Formula & Symmetry & System & lab value & Functional & Remark & Result \\
\hline
Ag2AlInTe4 & C2 & - & - & DFT (PBE) & - & cell volume per atom 33.2 Å³/atom \\
Lu$_2$In$_3$N$_5$ & No. 71 & - & - & DFT (PBE) & - & lattice parameter a 3.348 angstrom; lattice constant b 4.767 angstrom; lattice constant c 16.57 angstrom; theoretical density 9.598 g/cm³; mean nearest-neighbor separation 2.350 angstrom; smallest interatomic separation 2.341 angstrom \\
ordered GaAs$_{0.8}$Sb$_{0.2}$(100) slab & No. 44 & 8.2 Å thick film & - & PET-OMat-S (machine-learned potential) & - & γ$_{surf}$ 0.50 J/m2 \\
NaAuO2 & C2/m & - & - & DFT (PBE) & - & calculated E$_g$ (direct) 1.417 eV \\
ordered Cd$_{0.5}$Zn$_{0.5}$Se$_{0.5}$Te$_{0.5}$ & No. 156 & Cd$_\text{Te}$ (q = 0) center, calculated in a cell of 36 atoms & - & DFT-LDA & doubtful: the moment doesn't fit the electron count, so bands are partly filled on this k-mesh & calculated largest E$_g$ near the Fermi energy 0.817 eV; calculated E$_{gap}$ (HOMO-LUMO) 0.000 eV \\
InGaAlN3 & Cm & neutral N vacancy (next to 1 Al, 2 Ga and 1 In), 36-atom cell & - & DFT (PBE) & - & mean outward relaxation of the nearest neighbours around the defect 0.101 angstrom; maximum host-atom displacement 0.733 angstrom \\
InBr3 & C2/m & - & a = 6.646, b = 11.641, c = 6.633 Å (diffraction, on the paper's own axes), density 4.74 g/cm³ (298 K) & PBE+D3(BJ) & - & lattice parameter a 6.771 angstrom; lattice constant b 11.72 angstrom; lattice constant c 6.720 angstrom; theoretical density 4.675 g/cm³; mean nearest-neighbor separation 2.709 angstrom; lattice parameter β (conventional cell) 109.1 deg \\
ordered SnGeTe$_{0.5}$S$_{2.5}$ & No. 4 & - & - & optB88-vdW & - & electron effective mass 0.94 mₑ \\